Simulation summary

Q: What does DD-r2SCANH give for C8H6S2 (P2_1/c, #14)?
A: The calculated smallest direct gap is 4.851 eV.

Task: estimate the HSE06 result for Al5InAs5Sb (Cm, #8) (ε = +1.6% along [010], all other strain components zero).
Answer: calculated smallest direct gap 1.700 eV, E_strained − E_unstrained 2.420 meV atom⁻¹ and longitudinal stress in uniaxial tension (+) or compression (−) 1.972 GPa

Q: What does HSE06 give for silica (SiO2) (I4_1/amd, #141) (ε = +1% along [100], all other strain components zero)?
A: The calculated smallest direct gap is 7.443 eV.
When unstrained SiO2 (P42/mnm) is measured, the optical gap is 8.75 eV (single crystal, 290 K, optical absorption threshold).

Q: What does r2SCAN give for LiNaGeTeO6 (R3, #146) (lattice parameters set to NaLiTiTeO6 values)?
A: The calculated smallest direct gap is 3.722 eV.

Q: What does HSE06@PBE give for a two-dimensional (2D) nanosheet of Hg6TeS3Se2 (strained +0.8% along both in-plane axes)?
A: The calculated smallest direct gap is 0.986 eV.

Q: What does HSE06 give for Mg2PbZnTe4 (Pm) (+1% uniaxial strain along [100])?
A: The calculated smallest direct gap is 2.079 eV and the median optical transition energy is 4.701 eV.

Task: estimate the evGW@r2SCAN result for AlInSrS4 (P4/nbm, #125) (lattice parameters set to SrGaAlS4 values).
Answer: calculated smallest direct gap 5.068 eV

Q: What does MS2 give for La2LuScO6 (P-6m2)?
A: The calculated smallest direct gap is 1.855 eV.

Q: What does HSE06 give for calcium hexafluorosilicate (CaSiF6) (R-3, #148)?
A: The calculated smallest direct gap is 9.776 eV and the median optical transition energy is 20.04 eV.

Task: estimate the r2SCAN+D3(BJ) result for C2N2S2Se (Pnma, #62) (0.5 GPa).
Answer: calculated smallest direct gap 2.539 eV

Task: estimate the CAM-B3LYP result for Zn2Ba2AsSbF2 (P4mm, #99).
Answer: calculated smallest direct gap 2.735 eV

Task: estimate the PBEsol result for double perovskite ZnUBa2O6 ((001)-plane biaxial strain: +4.5%).
Answer: calculated smallest direct gap 1.688 eV